Calculated properties

Q: What does DFT (PBE) give for the lanthanum lithium gallium oxide La4LiGaO8 in #12 (remark: doubtful)?
A: The hole mass (harmonic mean over directions) is 0.998 m_e.

Task: estimate the DFT (r2SCAN) result for the calcium gallium arsenide Ca5Ga2As6 in #55.
Answer: formation energy -1.13 eV/atom

Q: What does MACE-MPA-0+D3(BJ) (machine-learned potential) give for the magnesium titanium oxide MgTiO3 in #12 (under biaxial strain of +4.5% in the (001) plane, other dimensions fixed)?
A: The lowest optical phonon at the zone centre (negative if imaginary) is -96.52 cm⁻¹.

Task: estimate the DFT (PBEsol) result for MoCoAl10 in R-3 (+1.6% biaxial strain in the (0001) plane).
Answer: lattice constant a 4.959 Å, lattice constant c 25.60 Å, density 3.881 g/cm³, mean distance to the nearest neighbour 2.654 Å, shortest distance from Mo to its first shell of neighbours 2.705 Å and longest distance from Mo to its first shell of neighbours 2.863 Å

Task: estimate the DFT (PBEsol) result for the sodium lithium selenide NaLiSe2 in #194.
Answer: volume 21.6 Å³/atom

Q: What does SevenNet-l3i5 (machine-learned potential) give for Hf2Ta2NbC5 in R-3m (remark: without LO-TO splitting)?
A: The highest zone-center phonon is 668 cm-1.

Task: estimate the DFT (PBEsol) result for Cd2Hg3Se2Te3 in #44 (under biaxial strain of +3% in the (001) plane, other dimensions fixed).
Answer: mean distance to the nearest neighbour 2.782 Å, shortest distance from Se to its first shell of neighbours 2.724 Å and longest distance from Se to its first shell of neighbours 2.756 Å

Task: estimate the BLYP result for AgBiO2 in R-3m (remark: doubtful: the gap is so narrow that the bands may be crossed or inverted).
Answer: computed smallest direct gap 1.119 eV

Q: What does DFT (LDA) give for GaInB2As4 in #123?
A: The computed band gap is 0.00 eV.

Task: estimate the DFT (PBE) result for KLaZrTiO6 in P2/m.
Answer: computed band gap 2.10 eV

Task: estimate the rigid-ion Morse (force field) result for Sr3ZrTi2O9 in P-3m1 (+2.25% shear strain between [11-20] and [0001]).
Answer: energy relative to the unstrained cell 1.782 meV/atom and shear stress 1.984 GPa

Task: estimate the DFT (PBE) result for RhCuAl2 intermetallic in #123.
Answer: density 6.755 g/cm³, mean distance to the nearest neighbour 2.600 Å, lattice constant a 3.000 Å, lattice constant c 6.019 Å and mean distance from the Rh site to its 8 nearest neighbours 2.602 Å

Q: What does DFT (PBE) give for the vanadium tungsten antimonide VWSb2 in #164?
A: The density of states at the Fermi level is 0.853 states/eV per atom, the spin polarisation near the Fermi level is -34.25 % and the largest spin moment on one atom is 1.613 μB.

Q: What does DFT (PBE) give for Sn2SSe in #166?
A: The volume is 26.8 Å³/atom.

Task: estimate the DFT (LDA) result for GeSi2O6 in #21.
Answer: formation energy -2.71 eV/atom

Task: estimate the MACE-MPA-0 (machine-learned potential) result for the lead strontium hafnium oxide PbSrHf2O6 in #38 (remark: without LO-TO splitting).
Answer: highest zone-center phonon 756 cm-1

Task: estimate the DFT (r2SCAN) result for the gold tin antimonide AuSn8Sb in #21 ((001) biaxial strain, ε = +0.75%).
Answer: computed band gap 0.00 eV

Q: What does DFT (PBE) give for WSiC2 in #156?
A: The formation energy is 0.27 eV/atom.

Task: estimate the hybrid DFT (HSE06) result for xenotime YPO4 in #141.
Answer: computed band gap 7.96 eV
Experiment gives it an optical gap of 8.55 eV (powder, 7 K, exciton peak in VUV luminescence excitation spectrum).

Task: estimate the DFT (PBE) result for L12 Ni3Al (at a pressure of 12 GPa).
Answer: density of states within about 0.2 eV of the Fermi level 0.875 states/eV per atom, mean Fermi velocity 2.429 10⁵ m/s, spin polarisation near the Fermi level -31.66 % and largest spin moment on one atom 0.224 μB
Experimentally, Ni3Al (cubic Cu3Au type (L1_2), Pm-3m) at ambient pressure has an ordered moment of 0.075 μB (for Ni, magnetisation).

Task: estimate the AM05 result for Co5Pd in Amm2 (+3% biaxial strain in the (001) plane, other dimensions held).
Answer: magnetic moment 1.48 μB/atom

Task: estimate the PET-MAD-S 1.6 (machine-learned potential) result for In2CuBi in Fm-3m (at 8 GPa).
Answer: volume 21.6 Å³/atom

Task: estimate the DFT (PBEsol) result for the beryllium niobium scandium silicide Be2NbScSi2 in #164 (at a pressure of 4 GPa).
Answer: density of states within about 0.2 eV of the Fermi level 0.180 states/eV per atom

Q: What does DFT (r2SCAN) give for the scandium aluminum nitride Sc2AlN3 in #139 (+3% strain along [110], no Poisson relaxation)?
A: The computed smallest direct gap is 0.814 eV.

Task: estimate the DFT (PBEsol) result for the molybdenum tin oxide MoSnO4 in #31.
Answer: formation energy -1.79 eV/atom

Task: estimate the GFN1-xTB (tight binding) result for SiC in #194.
Answer: energy relative to the Imm2 structure 392.6 meV/atom

Task: estimate the DFT (PBE) result for a sheet of InTe (+2% biaxial strain in its plane).
Answer: electron affinity 4.32 eV

Q: What does DFT (PBEsol) give for HfTiB2 in Pmc21 (-1.5% biaxial strain in the (001) plane)?
A: The longest distance from Hf to its first shell of neighbours is 2.555 Å and the strain normal to the (001) plane is 0.814 %.

Q: What does PET-MAD-S 1.6+D3(BJ) (machine-learned potential) give for the yttrium scandium aluminum nitride Y6ScAlN8 in #12?
A: The bulk modulus is 164 GPa.

Task: estimate the DFT (r2SCAN) result for the ruthenium oxide RuO2 in #136 ((001) biaxial strain, ε = +1.2%).
Answer: density of states within about 0.2 eV of the Fermi level 0.522 states/eV per atom

Q: What does Tersoff (force field) give for Si3C5 in P-43m (-1.5% biaxial strain in the (001) plane)?
A: The energy relative to the unstrained cell is 67.62 meV/atom and the mean in-plane stress, positive in tension is -72.48 GPa.

Task: estimate the optB88-vdW result for the cadmium zinc telluride Cd4ZnTe5 in #44 ((001) biaxial strain, ε = -3%).
Answer: hole mass (harmonic mean over directions) 0.131 m_e